DFT results

Compound	Space group	Case	Functional	Remark	Bulk modulus B0 [GPa]	measured
CdSiTe2	P-6m2	-	DFT (LDA)	-	42	-
Li2NiH4	I4/mmm	-	DFT-r2SCAN	-	34	-
YBO₃ (yttrium orthoborate)	Pm-3m	-	MACE-MPA-0 (machine-learned potential)	-	235	YBO3 (monoclinic pseudo-vaterite, C2/c): bulk modulus 164 GPa (high-pressure powder XRD)
bcc wolfram	-	-	LAK	-	304	bulk modulus 323.2 GPa (bcc)
hexagonal close-packed palladium	-	-	EAM (force field)	-	195	Pd (Fm-3m): bulk modulus 181 GPa
YInSi2O7	C2	-	SevenNet-l3i5 (machine-learned potential)	-	138	-
CNNbTi	P4/mmm	-	PET-OMat-S (machine-learned potential)	-	287	-
O₁₀PTaV₂	P4	-	SevenNet-l3i5 (machine-learned potential)	-	27	-
AuLiZn₂	Fm-3m	using the AuScZn₂ cell parameters	PET-OMAD-S (machine-learned potential)	-	54	-
ilmenite magnesium metastannate	-	-	DFT-r2SCAN	-	160	-
cubic cadmium(II) telluride	-	-	DFT-PBEsol	-	41	bulk modulus 43.7 GPa
LaGaBi2O6	R3	-	MACE-MPA-0+D3(BJ) (machine-learned potential)	-	107	-
ordered Sn₀.₅GeSi₁.₅N₄	Pm	-	PET-OMAD-S (machine-learned potential)	-	151	-
rock-salt CdS	Fm-3m	-	DFT-r2SCAN	-	83	CdS (hexagonal, P63mc): bulk modulus 59 GPa (polycrystal, 293 K)
SrCd2Ag	P4/mmm	-	DFT-PBEsol	-	47	-
Ge5C3	P-43m	-	GFN1-xTB (tight binding)	-	121	-
CoFe₄Ni₂Pt	P4/mmm	-	EAM (force field)	doubtful: it relaxed to a cell whose proportions differ from the given one's by over 8%	187	-
InNaS₂	Pna2₁	-	DFT-PBEsol	-	32	-
Cu3Au-type Ir₃Nb	-	at p = 7.5 GPa	DFT-r2SCAN	-	375	-
ordered LiSrP₀.₅As₀.₅	Pmm2	-	DFT-PBE	-	40	-
AlLa₂O₆Ru	P4/mmm	-	MACE-MPA-0 (machine-learned potential)	-	197	-
hcp cobalt metal	-	-	PET-OMat-S (machine-learned potential)	-	151	bulk modulus 191.4 GPa (hcp)
HfSSe	P3m1	-	r2SCAN+rVV10	-	37	-
Mg₂O₆SiTi	R-3	ordered R-3 structure with 100% unlike-atom pairs	SevenNet-0 (machine-learned potential)	-	169	-